First-principles data

SnHf2O6 [Immm] was studied in HSE06 hybrid DFT, where its calculated minimum vertical band gap equals 3.534 eV.

Within GGA-PBE, Ge2NPO [Cc] is found to have a calculated minimum vertical band gap of 2.306 eV.

A 2D sheet of gallium monosulfide (uniaxially strained in-plane by -1.5%, normal to a shortest lattice vector) was studied in HSE06@PBE, where its calculated minimum vertical band gap equals 4.012 eV.

K2CuAs [Cmcm] (-2.25% biaxial strain in the (001) plane) was studied in PBE0, where its calculated minimum vertical band gap equals 2.619 eV.

In2Zn2O5 [P63/mmc] was studied in PBE0@PBE, where its calculated minimum vertical band gap equals 3.246 eV.

Within HSEsol, PbTiSr2O6 [Amm2] (pressurized to 3 GPa) is found to have a calculated minimum vertical band gap of 3.006 eV.

Within HSE06 hybrid DFT, AgNaH2S2 [Pccm] is found to have a calculated minimum vertical band gap of 3.152 eV.

Ga3Al2P5 [R3m] (on the lattice of Ga3Al2As5) was studied in HSE06 hybrid DFT, where its calculated minimum vertical band gap equals 2.134 eV.

monoclinic TaBiBa2O6 was studied in HSE06@PBE, where its calculated minimum vertical band gap equals 3.729 eV. Experiment gives TaBiBa2O6 (R-3) a band gap of 3.2 eV (film, 40 nm, optical absorption).

Within r2SCANh, ScSi2TaO8 [I-4m2] (biaxially strained by +0.75% in the (110) plane) is found to have a calculated minimum vertical band gap of 5.318 eV.

Within HSE03, ordered TiSi0.5Ge0.5O4 [Imm2] is found to have a calculated minimum vertical band gap of 2.913 eV.

ordered InP0.6As0.4 [R3m] (pressurized to 1.5 GPa) was studied in GGA-PBEsol, where its calculated minimum vertical band gap equals 0.183 eV. When InP0.6As0.4 (alloy, F-43m) is measured, the band gap is 0.93 eV (film, 4 K, photoluminescence).